r2SCAN+rVV10 gives BaCa2Sb2 (P-3m1) an average volume per atom of 38.5 Å3/atom.

r2SCAN gives the (111) surface of NdFe4Al8 (I4/mmm) a specific surface energy of 1.71 J/m².

HSE06 predicts that Ba3Zr2S7 (I4/mmm) has a computed direct gap Eg^dir of 1.61 eV. Experimentally, Ba3Zr2S7 (P42/mnm) has a band gap of 1.28 eV (single crystal, 295 K, photoluminescence peak).

r2SCAN+U predicts that GdCuO2 (R-3m, no. 166) has a magnetic moment of 0.00 Bohr magnetons per atom.

AFQMC on cohesion (with the RPA's size correction) predicts that LiGe2N3 (Cmc2_1, no. 36) has an AFQMC atomization energy per atom of 4.51 eV per atom and a correlation share of E_coh of 47.6 %.

r2SCAN gives Zr6Pd7Al16 (Fm-3m, no. 225) a G-modulus of 91 GPa and a modulus of elasticity of 225 GPa.

HSE06 gives CsDy2Ag3Te5 (Cmcm, no. 63) (remark: 4f levels left out) a computed direct gap Eg^dir of 1.76 eV.

r2SCAN gives Cu2Cr3SbS8 (R-3m, no. 166) a magnetic moment of 0.00 Bohr magnetons per atom.